Simulation summary

According to SCAN, K2AgVS4 in Fddd, orthorhombic has a formation enthalpy of -1.12 eV atom⁻¹.
At the revPBE+D3 level, otavite (CdCO3) in R-3c shows a formation enthalpy of -1.31 eV atom⁻¹. Experiment gives it a formation enthalpy of -750.6 kJ/mol.
According to BEEF-vdW, with its ensemble's spread, spinel disodium molybdate has a formation enthalpy of -2.13 eV atom⁻¹. Experimentally, it has a formation enthalpy of -364 kcal/mol (298 K).
At the rev-vdW-DF2 level, triuranium silicide in I4/mcm, tetragonal shows a formation enthalpy of -0.24 eV atom⁻¹. As measured, it has a formation enthalpy of -100 kJ/mol (fluorine bomb calorimetry).
According to optB88-vdW, Cu3Au-type PdCu3 has a formation enthalpy of -0.11 eV atom⁻¹.
At the revPBE level, reedmergnerite (NaSi3BO8) shows a formation enthalpy of -2.49 eV atom⁻¹.
At the optB88-vdW level, LiEuPSe4 in Ama2, orthorhombic shows a formation enthalpy of -0.93 eV atom⁻¹.
According to r2SCAN0, K2Zn(CN)4 in Fd-3m has a formation enthalpy of -0.20 eV atom⁻¹. In experiments on it, the formation enthalpy is -100 kJ/mol, or -0.09422 eV/atom (298 K).
According to revPBE+D3, lanthanum oxytelluride in I4/mmm, tetragonal has a formation enthalpy of -3.01 eV atom⁻¹.
According to BLYP, skutterudite iridium triarsenide has a formation enthalpy of -0.32 eV atom⁻¹.
According to HSEsol, Hf3Ge2 in P4/mbm, tetragonal has a formation enthalpy of -0.83 eV atom⁻¹.
According to r2SCAN0, orthorhombic Ag8GeS6 has a formation enthalpy of -0.31 eV atom⁻¹. Measurements on it find a formation enthalpy of -287.9 kJ/mol (powder, 298 K, EMF with Ag4RbI5 solid electrolyte).
According to BEEF-vdW, B20 chromium monosilicide has a formation enthalpy of -0.26 eV atom⁻¹. Experiment gives it a formation enthalpy of -15 kcal/mol (298 K).
At the vdW-DF3-opt2 level, scheelite-type calcium molybdenum oxide in I4_1/a, tetragonal shows a formation enthalpy of -2.74 eV atom⁻¹. Experiment gives it a formation enthalpy of -372.3 kcal/mol, or -2.691 eV/atom (298 K).
According to DFT (PBE), CsErZnTe3 in Cmcm, orthorhombic has a formation enthalpy of -1.10 eV atom⁻¹.
According to AM05, ThCr2Si2-type LaPd2As2 has a formation enthalpy of -0.95 eV atom⁻¹.
At the HSE06 hybrid DFT level, InSb2S4Cl in C2/m shows a formation enthalpy of -0.52 eV atom⁻¹.
At the DFT (PBE) level, B2 YCu shows a formation enthalpy of -0.25 eV atom⁻¹. In the lab, it shows a formation enthalpy of -39 kJ/mol, or -0.2 eV/atom.
At the HSE06+D3 level, BaTiSi3O9 in P-6c2, hexagonal shows a formation enthalpy of -3.12 eV atom⁻¹.
According to PET-OMat (a learned potential that was trained on PBE), at its own relaxed structure and not DFT's, AlB2-type manganese diboride has a formation enthalpy of -0.26 eV atom⁻¹. In the lab, it shows a formation enthalpy of -94.14 kJ/mol, or -0.3252 eV/atom (298 K).
At the MS2 level, TbPO4 in I41/amd shows a formation enthalpy of -3.12 eV atom⁻¹. In experiments on it, the formation enthalpy is -1969 kJ/mol (powder, 298.15 K, oxide-melt solution calorimetry).
At the revPBE+D3 level, ferberite (ferrous tungstate) in P2/c, monoclinic (remark: D3 may have made this false) shows a formation enthalpy of -1.72 eV atom⁻¹. In experiments on it, the formation enthalpy is -1184 kJ/mol (298 K).
According to r2SCAN meta-GGA, LiZnP in F-43m has a formation enthalpy of -0.66 eV atom⁻¹.
At the vdW-DF2 level, double perovskite barium nickel tungstate shows a formation enthalpy of -2.65 eV atom⁻¹.